DFT results

the (10-10) MgCN2 surface (R-3m, no. 166) (thickness t = 5.6 Å) was studied in HISS (remark: doubtful: the cells may differ in a second way, such as a distortion that only some of them made, so their differences needn't come from the stated change), where its calculated minimum vertical band gap equals 3.161 eV. The (100) surface of CdZn3O4 (cadmium zinc oxide) (I-42m, no. 121) (thickness t = 7.0 Å) was studied in HSEsol, where its calculated minimum vertical band gap equals 1.361 eV. Experiment gives CdZn3O4 (alloy, P63mc) a band gap of 2.46 eV (film, near-band-edge luminescence). Within hybrid DFT (HSE06), the (110) intermetallic Ba2MgBi2 surface (Cmc2_1, no. 36) (thickness t = 14.4 Å) is found to have a calculated minimum vertical band gap of 0.951 eV. Within hybrid DFT (HSE06), the (10-10) surface of Cs2InBiI6 (R-3) (5.1 Å film) is found to have a calculated minimum vertical band gap of 1.657 eV. The (010) surface of ScNbO4 (scandium niobium oxide) (C2/c, no. 15) (thickness t = 10.5 Å) was studied in hybrid DFT (HSE06) (remark: doubtful: the cells may differ in a second way, such as a distortion that only some of them made, so their differences needn't come from the stated change), where its calculated minimum vertical band gap equals 5.018 eV. Measurements on bulk ScNbO4 (monoclinic wolframite-type, P2/c) find a band gap of 4.8 eV (powder, UV-vis diffuse reflectance). the (010) InAl4PAs4 surface (Cm, no. 8) (thickness t = 4.0 Å) was studied in DFT (LDA), where its calculated minimum vertical band gap equals 2.098 eV. Within DFT (r2SCAN), the (100) surface of Pb5SSe3Te (I4mm) (4.3 Å film) is found to have a calculated minimum vertical band gap of 1.903 eV. Within DFT (PBEsol), the (100) surface of FrTl2Cl3 (francium thallium chloride) (I4/mmm, no. 139) (thickness t = 4.7 Å) is found to have a calculated minimum vertical band gap of 3.699 eV. AgSnInSe3 (silver tin indium selenide) (Cmcm, no. 63) was studied in HISS, where its calculated minimum vertical band gap equals 1.604 eV and its hole eff. mass (directional harmonic avg.) equals 0.422 m_0. The (100) surface of BaAl2Te4 (P4/nbm) (8.4 Å film) was studied in HISS, where its calculated minimum vertical band gap equals 3.217 eV. the (100) In2PAs surface (Pmn2_1, no. 31) (thickness t = 4.2 Å) was studied in hybrid DFT (HSE06), where its calculated minimum vertical band gap equals 2.409 eV. Within hybrid DFT (HSE06), the (100) ScCuSSe surface (C2/m, no. 12) (thickness t = 6.2 Å) is found to have a calculated minimum vertical band gap of 1.746 eV.